Calculated properties

## Mn₃Al₂Si (Cmmm)
rVV10 results
net magnetic moment: 1.0 μB per atom

## MgAgP (P4/nmm)
BEEF-vdW results
shear modulus (Hill average): 32.98 GPa
Young's modulus (Hill average): 86.33 GPa
elastic constant C11: 124.0 GPa
elastic constant C12: 39.78 GPa
elastic constant C13: 57.99 GPa
elastic constant C33: 118.5 GPa

## UPd₅Al₂ (I4/mmm)
HISS results
net magnetic moment: 0.3 μB per atom

## Cu₃P (Pm3̄m)
MACE-MPA-0 (machine-learned potential) results
volume: 21 Å³ per atom
lab value: Cu3P (P63cm): volume 12.61 Å³/atom (diffraction)

## Y₃Sc₃C₂ (C2/m), 61% unlike-species pairs, C2/m ordering
DFT-PBEsol results
remark: without LO-TO splitting
highest zone-center phonon frequency: 463 cm⁻¹

## Pb₃Sn₂HgTe₆ (C2/m)
WC results
calculated band gap: 0.0 eV

## cotunnite HfO₂ (Pnma)
DSH results
calculated band gap: 5.5 eV
lab value: HfO2 (monoclinic, P21/c): band gap 5.7 eV

## FeCo₂Pd (P3m1)
PET-OMat-S (machine-learned potential) results
shear modulus (Hill average): 44.97 GPa
Young's modulus (Hill average): 122.2 GPa
elastic constant C11: 228.8 GPa
elastic constant C12: 117.7 GPa
elastic constant C13: 80.03 GPa
elastic constant C33: 278.9 GPa